First-principles data

crystal & symmetry & case & theory & remark & result & experimental value \\
\hline
NaHS & - & film with its surfaces parallel to the (100) planes, film thickness ~11 Å, plane indexed on the ordered lattice, K replacing the outermost Na atoms & HSE06@PBE & - & computed smallest direct gap 3.897 eV & - \\
2H-CuScO$_{2}$ & - & - & PET-MAD-S 1.6 (machine-learned potential) & - & volume 12.7 Å³ per atom & volume = 12.79 Å³/atom (300 K, diffraction) \\
Fe-Pt-Ga compound FePtGa$_{2}$ & P4/mmm & (110) facet, 8.4 Å thick film & LDA & doubtful & work function 5.18 eV & - \\
Sn4SiCGe4 & Imm2 & - & PBEsol & - & volume 23.8 Å³ per atom & - \\
PdSbTe & P2$_{1}$3 & (001) facet, 13.3 Å thick film & PBE & - & mean distance to the nearest neighbour 2.701 Å; distance between the film's outermost nuclei 11.61 Å; shortest distance between two atoms 2.655 Å & - \\
vanadium tin selenide VSnSe$_{4}$ & C2/m & two-dimensional crystal, 1-layer & PBE+D3(BJ) & - & density of states within about 0.2 eV of the Fermi level 0.498 states/eV per atom; spin polarisation near the Fermi level 60.64 %; largest spin moment on one atom 0.976 μB & - \\
tetragonal YC$_{2}$ & I4/mmm & substitutional Zr impurity at the Y site, site fraction 1/8 & LDA & - & density of states within about 0.4 eV of the Fermi level 0.276 states/eV per atom & - \\
indium gallium arsenide InGaAs$_{2}$ & P1 & neutral In-on-Ga antisite defect (site 1 of 3), pure-element reservoirs, 24-atom supercell & LDA & doubtful: it includes the strain energy of another functional's geometry & defect formation energy 0.19 eV & - \\
beryllium tin arsenide BeSnAs$_{2}$ & R3m & (11-20) facet, 4.0 Å thick film & SCAN & - & electron affinity 4.47 eV & - \\
Ti$_{3}$Hf$_{2}$CN$_{4}$ & R3m & - & r2SCAN & - & density of states within about 0.4 eV of the Fermi level 0.344 states/eV per atom & - \\
Al5GaN6 & P31m & (10-10) surface, 9.4 Å film & PBE+D3 & - & ionization potential 5.87 eV & - \\
Zn$_{2}$Ga$_{2}$InAlO$_{8}$ & Pm & - & LDA & - & density 6.010 g/cm³; mean distance to the nearest neighbour 1.923 Å; lattice constant a 5.555 Å; lattice constant b 3.178 Å; lattice constant c 8.643 Å; β of the conventional cell 102.1 ° & - \\
RuNi2Si6 & I4/mmm & (100) surface, 5.8 Å film & PBE & - & density of states within about 0.2 eV of the Fermi level 0.461 states/eV per atom & - \\
Mn-Fe-Co compound Mn$_{2}$FeCo$_{5}$ & I4/mmm & - & MEAM (force field) & - & bulk modulus 194 GPa & - \\
Zn2Cd6S3Se5 & Cm & - & LDA & - & volume 24.3 Å³ per atom & - \\
Ga2AlP3 & P3m1 & - & HSE06 & - & computed widest gap near the Fermi level 2.274 eV; computed gap between filled and empty levels 2.274 eV & - \\
tantalum titanium carbide Ta$_{2}$TiC$_{3}$ & Immm & (001) facet, 9.4 Å thick film & PBEsol & doubtful: it includes the strain energy of another functional's geometry & surface energy 4.14 J/m² & - \\
ruthenium telluride RuTe$_{2}$ & Pa-3 & (001) facet, 6.4 Å thick film & r2SCAN & - & ionization potential 4.95 eV & - \\
Ti-Mo-Co compound Ti$_{3}$MoCo$_{2}$ & Fmm2 & (110) facet, 6.4 Å thick film & PBE & - & density of states within about 0.2 eV of the Fermi level 1.264 states/eV per atom & - \\
Bi$_{2}$Sb$_{2}$Se$_{3}$Te$_{3}$ & Cm & two-dimensional crystal, 2L & RPBE+D3 & - & computed band gap 0.50 eV & - \\
sodium vanadium oxide NaV$_{2}$O$_{4}$ & P2/m & substitutional Li impurity at the Na site, site fraction 1/4 & PBE & - & lattice constant a 5.000 Å; lattice constant b 2.909 Å; lattice constant c 5.893 Å; mean distance from the doped site to its 6 nearest neighbours 2.389 Å; change in volume per atom -1.428 % & - \\
rock salt InP & - & (001) facet, 5.5 Å thick film & PBE & - & work function 5.03 eV & InP (zincblende, F-43m): work function = 4.7 eV (300 K) \\
Cd$_{3}$SSe$_{2}$ & Cm & - & HSE06@PBE & - & computed band gap 1.56 eV & - \\
indium gallium aluminum phosphide In$_{3}$Ga$_{2}$AlP$_{6}$ & C2 & (100) facet, 18.0 Å thick film & r2SCAN & - & ionization potential 5.56 eV & - \\